Simulation summary

Compound	Symmetry	lab value	Functional	B0 [GPa]
antifluorite magnesium stannide	#225	bulk modulus 41 GPa	vdW-DF2	33
potassium magnesium carbonate (K2Mg(CO3)2)	#166	bulk modulus 57 GPa (single crystal, synchrotron single-crystal XRD in a diamond-anvil cell)	PBE+D3, Reuss's bound, as under hydrostatic pressure	51
cubic perovskite potassium magnesium trifluoride	-	bulk modulus 75.1 GPa (adiabatic)	LDA	86
NbRh3	#221	-	PBE0	290
scheelite-type lead(II) tungstate	-	bulk modulus 64 GPa (scheelite type, high-pressure unit-cell compression)	vdW-DF2	66
spinel tricobalt tetraoxide	-	bulk modulus 190.5 GPa (polycrystal, 295 K, resonant ultrasound spectroscopy)	vdW-DF3-opt2	218
scandium aluminate perovskite	-	bulk modulus 232 GPa (orthorhombic perovskite, 298 K)	vdW-DF3-opt2	217
forsterite (magnesium orthosilicate)	#62	bulk modulus 127.3 GPa (298 K, isothermal)	RPBE	109